formula; symmetry; case; method; remark; result; observed
Ni₂CdSiO₆; P3̄m1; -; PET-OMat-S (machine-learned potential); doubtful: it relaxed to a cell whose proportions differ from the given one's by over 8%; "elastic stiffness c11 26.49 GPa; elastic stiffness c12 205.4 GPa; elastic stiffness c13 98.02 GPa; elastic stiffness c33 212.0 GPa; elastic stiffness c44 38.59 GPa"; -
α-Si₃N₄; -; -; PET-OMat-S (machine-learned potential); -; average volume per atom 11 Å³ per atom; volume = 10.49 Å³/atom (diffraction)
CaPbF4; R-3m; -; PET-MAD-S 1.6 (machine-learned potential); -; "isotropic shear modulus μ (Hill approximation) 29.47 GPa; Hill-averaged Young's modulus 78.48 GPa; elastic stiffness c11 112.2 GPa; elastic stiffness c12 59.36 GPa; elastic stiffness c13 59.07 GPa; elastic stiffness c33 120.0 GPa"; -
MoTiSe₃Te; -; two-dimensional structure; optB88-vdW; doubtful; work function Φ 5.8 eV; -
ordered Hf₀.₂₅Zr₀.₇₅S₂; I4̄2m; P = 1.5 GPa; r2SCAN meta-GGA; -; average volume per atom 21 Å³ per atom; -
GaIn₂Cu₃O₆; P3̄m1; -; WC; doubtful; m_h* (harmonic average over directions) 2.947 m₀; -
Cr2SeTe; P3m1; on the lattice of Mn2SeTe; DFT (PBE); -; calculated VBM–CBM gap 0.0 eV; -
zinc-blende InSb; F-43m; -; DFT (PBEsol); -; "isotropic shear modulus μ (Hill approximation) 20.30 GPa; Hill-averaged Young's modulus 52.62 GPa; elastic stiffness c11 60.99 GPa; elastic stiffness c12 33.98 GPa; elastic stiffness c44 26.68 GPa; Poisson's ratio (Hill) 0.296"; shear modulus = 24.2 GPa (zincblende, isotropic polycrystal average), Young's modulus = 61.9 GPa (zincblende, isotropic polycrystal average), C11 = 64.72 GPa (single crystal, 300 K), C12 = 35.6 GPa (zincblende), C44 = 30.2 GPa (ZnS type, single crystal, adiabatic), Poisson's ratio = 0.298 (isotropic average of measured elastic constants)
w-BN; -; +2% [11̄00] uniaxial strain, lateral dimensions fixed; DFT-LDA; without LO-TO splitting; ω_max(Γ) 1120 cm^-1; unstrained BN (hexagonal, AA' stacking, P63/mmc): highest zone-centre phonon = 1366 cm⁻¹ (Raman spectroscopy)
In₂Ru; Fddd; -; DFT (PBEsol); without LO-TO splitting; ω_max(Γ) 226 cm^-1; -
ordered Hf₀.₅Zr₀.₅NbO₄; P4̄m2; under biaxial strain of -3% in the (001) plane; DFT (PBE); -; ε_⊥ (normal to the (001) plane) 1.924 %; -
HfSn3O8; Cmmm; -; GLLB-SC; -; m_h* (harmonic average over directions) 1.962 m₀; -
SnGeO4; P2/c; -3.6% biaxial strain in the (100) plane, other dimensions held; r2SCAN meta-GGA; -; calculated direct band gap 3.339 eV; -
ordered PbZr₀.₅Ti₀.₅O₃; R3m; -; vdW-DF-cx; -; average volume per atom 13 Å³ per atom; -
rock-salt MgS; -; -; MACE-MPA-0 (machine-learned potential); -; B_0 75 GPa; bulk modulus = 78.9 GPa
MnO₂; P4₂nm; under biaxial strain of -1.5% in the (001) plane; DFT (PBE); -; average volume per atom 9 Å³ per atom; unstrained MnO2 (P42/mnm): volume = 9.24 Å³/atom (diffraction)
VSn₂Te₃S₂Se; P3m1; -; DFT-LDA; -; "electronic DOS g(E_F) 0.680 states/eV per atom; degree of spin polarisation around E_F 46.40 %; highest spin moment of any atom 1.191 μ_B"; -
Sn₃TiS₈; Pm; under biaxial strain of +1.6% in the (001) plane; r²SCAN+rVV10; -; electronic DOS in a window of about ±0.4 eV centered on the Fermi energy 0.096 states/eV per atom; -
Pd₂MnSb; P4/mmm; antiferromagnetic order between adjacent (110) planes; PW91; -; "electronic DOS in a window of about ±0.4 eV centered on the Fermi energy 0.598 states/eV per atom; highest spin moment of any atom 3.899 μ_B"; Pd2MnSb (Fm-3m): ordered moment = 4.4 μB (for Mn, magnetic and neutron diffraction study)
Tl₆PSbO₆; Cm; -; HSE06@PBE; -; calculated direct band gap 1.520 eV; -
Pb3ZrTi2O9; Pmm2; +2% biaxial strain in the (001) plane, other dimensions held; GLLB-SC; -; calculated direct band gap 3.823 eV; -
ordered Zr₀.₅Ti₀.₅Si₂; Amm2; biaxially strained by +2.4% in the (001) plane, cell otherwise fixed; DFT (PBEsol); -; "avg. NN distance r_NN 2.578 Å; min. Si–1NN distance 2.435 Å; longest Si–X distance (X = first-shell neighbor) 3.111 Å"; -
ordered Ge₁.₅Si₁.₅N₄; Pm; biaxially strained by +1.5% in the (001) plane, cell otherwise fixed; r2SCAN meta-GGA; -; average electron effective mass 0.35 m₀; -
V₄HfC₃; P6₃/mmc; P = 5 GPa; r2SCAN meta-GGA; -; electronic DOS in a window of about ±0.4 eV centered on the Fermi energy 0.641 states/eV per atom; -